AlBP2 (P3m1), +2% biaxial strain in the (0001) plane, other dimensions held | DFT (PBEsol) | mean electron mass 0.41 m_e
PbSi2N4 (I-42d) | DFT (PBE) | mean electron mass 0.26 m_e
Pb2ZnI6 (P3m1) | PBE+D3(BJ) | mean electron mass 0.58 m_e
Pb3ZrTi2O9 (Pm) | DFT (r2SCAN) (remark: doubtful) | mean electron mass 1.13 m_e
GaAl2NP2 (Imm2) | DFT (PBE) | mean electron mass 0.16 m_e
Ga6Te2Se3S (Cm) | r2SCAN+D3(BJ) | mean electron mass 0.20 m_e
InGaSe2, free-standing 2D crystal | DFT (PBEsol) | mean electron mass 0.15 m_e
Si2GeN4 (P21/m), +2.4% equibiaxial strain in (100) | GFN1-xTB (tight binding) | mean electron mass 0.87 m_e
cubic perovskite STO, at p = 10 GPa | DFT (LDA) | mean electron mass 0.50 m_e; vs measured: SrTiO3 (Pm-3m): electron mass 1.8 mₑ (roughly, a density-of-states mass, at light doping, below 9 K, from the electronic specific heat, on Nb-doped single crystals)
Hf2SnSiO8 (I-4m2) | PBEsol+U | mean electron mass 0.54 m_e
BAlN2 (P-4m2) | DFT (r2SCAN) | mean electron mass 0.42 m_e
Hf2ZrTiO8 (P-4m2), at 1.5 GPa | DFT (PBE) (remark: doubtful: the differences between the cells may be largely numerical noise or rounding) | mean electron mass 1.32 m_e